First-principles data

LuIn2 (P6/mmm) by DFT-PBEsol => formation energy -0.36 eV/atom
Sn2SeTe, sheet, -1% biaxial strain in its plane by DFT-HSE06 => average electron effective mass 0.14 m_0
FeO2Br (C2/m), on the lattice of FeO2I by PBEsol+DMFT => long-time d-shell moment in the paramagnet (maximum over sites) 4.796 Bohr magnetons, maximum short-time (τ = 0) d-shell moment 4.816 Bohr magnetons
monoclinic Al5PtCo2Ag2 (C2/m) by DFT (LDA) (remark: doubtful: it includes the strain energy of another functional's geometry) => formation energy -0.44 eV/atom
trigonal IrBaGeO6 (P312) by DFT-r2SCAN => electronic density of states near the Fermi level (within about 0.2 eV) 0.180 states/eV per atom, spin polarization near the Fermi level 79.95 %, largest atomic spin magnetic moment 1.535 Bohr magnetons
trigonal Nb3Si5C8 (P3m1), under an applied pressure of 9 GPa by DFT-PBEsol => average volume per atom 11.3 Å³/atom
monoclinic Y3AsS (P21/m) by DFT-r2SCAN => average distance from the Y site to the atoms in its nearest-neighbour shell 2.820 Å
cubic wolfram (Fm-3m) by DFT-r2SCAN => average volume per atom 16.3 Å³/atom; vs measured: W (Im-3m): volume 15.85 Å³/atom (298 K, diffraction)
orthorhombic TiAg2S3 (Cmc21) by DFT-r2SCAN => formation energy -0.78 eV/atom
trigonal CuAl2GeO5 (P3m1) by BEEF-vdW (remark: doubtful: it includes the strain energy of another functional's geometry) => formation energy -1.76 eV/atom
orthorhombic CuLa2N3 (Immm) by DFT-HSE06 => magnetic moment 0.05 μ_B/atom
tetragonal Co5Rh4 (I4/mmm) by SOGGA => calculated energy band gap 0.00 eV
orthorhombic In4Fe2LuY (Amm2) by MACE-MPA-0 (machine-learned potential) => VRH shear modulus G 30.00 GPa, VRH-averaged elastic modulus E 78.88 GPa, Hill-averaged Poisson ratio 0.315, aggregate compressional wave velocity V_P 3.714 km s⁻¹, polycrystalline transverse sound velocity 1.932 km s⁻¹, elastic-constant Debye temperature T_D 231.3 K
PbMg2O3 (Immm) by MACE-MPA-0 (machine-learned potential) => formation energy -2.15 eV/atom
Co8BC3 (C2/m), no spin by DFT-r2SCAN => calculated energy band gap 0.00 eV
trigonal carborundum (P3m1) by MGGAC => average electron effective mass 0.36 m_0; vs measured: SiC (phase not stated): electron mass 0.6 m_e
MoW3Se7Te (P3m1) by rVV10 => elastic constant C33 55.24 GPa, elastic constant C44 14.45 GPa, Hill-averaged Poisson ratio 0.232
rhombohedral Hf3VSc3N8 (R-3m) by MACE-MPA-0 (machine-learned potential) => elastic constant C44 138.4 GPa, Hill-averaged Poisson ratio 0.221, aggregate compressional wave velocity V_P 7.195 km s⁻¹, polycrystalline transverse sound velocity 4.305 km s⁻¹, elastic-constant Debye temperature T_D 624.1 K
orthorhombic NiCoRhV (Pmmm) by MS-PBEl (remark: doubtful) => magnetic moment 0.21 μ_B/atom
cubic Mg6W (Fm-3m) by optB88-vdW => average volume per atom 22.0 Å³/atom
cubic Laves phase Ni2Pu by DFT (LDA) (remark: doubtful: the average over energy may be far from the value at the Fermi level itself, and can even change the other way) => electronic density of states near the Fermi level (within about 0.2 eV) 2.210 states/eV per atom
NaCaLuH6 (P-6), -0.8% biaxial strain in the (11-20) plane by MN15 => calculated energy band gap 6.00 eV
tetragonal Sn2GaFe5 (P4/mmm) by OFR2 (remark: doubtful: it includes the strain energy of another functional's geometry) => formation energy 0.17 eV/atom
NbCr4Al3 (P4/mmm) by MACE-MPA-0 (machine-learned potential) => bulk modulus K 130 GPa